Calculated properties

MoFeP2 (P63/mmc) (spin polarisation off) was studied in r2SCAN meta-GGA, where its volume equals 13 Å³ per atom.
Within r2SCAN meta-GGA, Sc2NbVC4 (Pmmn) is found to have a volume of 11 Å³ per atom.
Li15Al2Si3 (R3m) was studied in DFT (PBE), where its volume equals 15 Å³ per atom.
Within r2SCAN meta-GGA, Li5S3 (I4/mmm) is found to have a volume of 17 Å³ per atom.
Within r2SCAN meta-GGA, normal spinel MgIn2S4 is found to have a volume of 23 Å³ per atom. Experiment gives it a volume of 21.80 Å³/atom (diffraction).
Within r2SCAN meta-GGA, CsAgHfF6 (P4/nmm) is found to have a volume of 20 Å³ per atom.
LiCo2CrO4 (C2/c) was studied in r2SCAN+U, where its volume equals 9 Å³ per atom.
Ti2Cd4O (P-3m1) was studied in r2SCAN meta-GGA, where its volume equals 17 Å³ per atom.